First-principles data

| Crystal | Space group | System | Functional | Remark | Result | expt. |
|---|---|---|---|---|---|---|
| Hf3 S7 Se1 Sn1 | No. 156 | - | r²SCAN+D3(BJ) | - | volumetric mass density 5.832 g/cc; mean nearest-neighbour (NN) spacing 2.553 angstrom; lattice parameter along the a axis 3.645 angstrom; unit-cell parameter c 23.70 angstrom; avg. NN distance at the Sn site (6 neighbors) 2.565 angstrom | - |
| Ag1 Bi6 Co1 | No. 148 | - | GGA-PBEsol | without LO-TO splitting | highest-frequency Γ mode without LO–TO splitting 196 cm-1 | - |
| Ga1 Pu1 | No. 139 | - | HSE06 | - | net spin moment 2.72 μ_B/atom | - |
| Hf2 S1 | No. 194 | sheared by +1.5% between the [0001] and [11-20] axes | HSE06 | - | computed band-gap energy 0.00 eV | - |
| Ba2 Mn1 O8 P2 | No. 12 | - | HISS | - | conduction-band effective mass 0.83 m0 | - |
| Co5 Fe4 | No. 139 | - | GGA-PBEsol | - | electronic DOS in a window of about ±0.2 eV centered on the Fermi energy 0.868 states/eV per atom; spin polarization around the Fermi energy -68.05 %; Voigt–Reuss–Hill shear modulus 103.5 GPa; E_VRH 268.8 GPa; C11 300.6 GPa; C12 181.4 GPa | - |
| tetragonal CaTiO3 | I4/mcm | -2.25% uniaxial strain along [001] | r²SCAN | - | computed band-gap energy 2.72 eV | unstrained CaTiO3 (perovskite, Pnma): band gap = 3.5 eV (approximate) |
| As1 In6 Sb5 | No. 25 | - | GGA-PBEsol | - | computed band-gap energy 0.00 eV | - |
| Ge1 Hf2 O8 Ti1 | No. 65 | - | MACE-MPA-0 (machine-learned potential) | - | compression modulus 199 GPa | - |
| Bi1 I6 K1 Mg1 | No. 149 | biaxially strained by +1.5% in the (0001) plane | r²SCANh | - | computed band-gap energy 3.69 eV | - |
| MgNbOsAl | F-43m | - | PET-OMat-S (machine-learned potential) | without LO-TO splitting | highest-frequency Γ mode without LO–TO splitting 349 cm-1 | - |
| Ga1 Mn4 Tl1 | No. 65 | - | SevenNet-l3i5 (machine-learned potential) | doubtful: it relaxed to a cell whose proportions differ from the given one's by over 8% | compression modulus 110 GPa | - |
| LaAgW2O8 | I-4 | +1.5% uniaxial strain along [110], other dimensions held | GGA-PBEsol | - | elastic strain energy 0.915 meV per atom; uniaxial stress (+ tensile, − compressive) 1.825 GPa | - |
| Hg1 Li2 S1 Se3 Si1 | No. 8 | ordered, space group Cm, 67% unlike pairs | PET-OMat-S (machine-learned potential) | - | atomic volume 23.8 Å3/atom | - |
| VCuCd2 | P4/mmm | - | r²SCAN | - | net spin moment 0.00 μ_B/atom | - |
| Sr6As3P | Cm | - | PET-OMAD-S (machine-learned potential) | - | atomic volume 31.0 Å3/atom | - |
| Ga1 Ru3 | No. 221 | at the lattice parameters of Fe3Ga | AM05+SOC | - | electronic DOS in a window of about ±0.2 eV centered on the Fermi energy 1.203 states/eV per atom | - |
| Ba2 O2 S2 Si1 | No. 11 | - | r²SCAN | - | avg. NN distance at the Si site (2 neighbors) 1.633 angstrom | - |
| Ir2 Ti1 V1 Y1 | No. 119 | - | GGA-PBEsol | - | electronic DOS in a window of about ±0.2 eV centered on the Fermi energy 0.750 states/eV per atom; Voigt–Reuss–Hill shear modulus 52.40 GPa; E_VRH 142.7 GPa; C11 240.2 GPa; C12 129.1 GPa; C13 140.4 GPa | - |
| Ti4CoAl3 | Cm | - | HSE06 | - | atomic volume 15.3 Å3/atom | - |
| Al2 Fe1 O1 Ti4 | No. 164 | - | PBEsol+DMFT | - | largest long-lived d-shell local moment in the paramagnetic state 0.292 μ_B; maximum instantaneous local moment of a d shell 1.732 μ_B; quasiparticle mass enhancement factor m*/m_b 1.298 | - |
| Hf3 S5 Se1 | No. 146 | - | HSE06 | - | computed band-gap energy 1.73 eV | Hf3 S5 Se1 (alloy, P-3m1): band gap = 1.73 eV (300 K, optical absorption edge) |
| Cu2 Se1 Y2 | No. 187 | - | HSE06 | - | electronic DOS in a window of about ±0.2 eV centered on the Fermi energy 0.406 states/eV per atom | - |
| Br6 Cd1 Cr1 Tl1 | No. 149 | at the lattice parameters of TlCdCrCl6 | rMS-RPBEl | - | net spin moment 0.33 μ_B/atom | - |